DFT results

| Crystal | Symmetry | Case | observed | Theory | Volume [Å³/atom] |
|---|---|---|---|---|---|
| Hf3Zr3FeSe2 | P-62m | 1 + 1 superlattice | - | SCAN+rVV10 | 18.6 |
| epsilon-Ag3Sn | Pmmn | - | volume = 18.49 Å³/atom (diffraction) | PBEsol | 18.2 |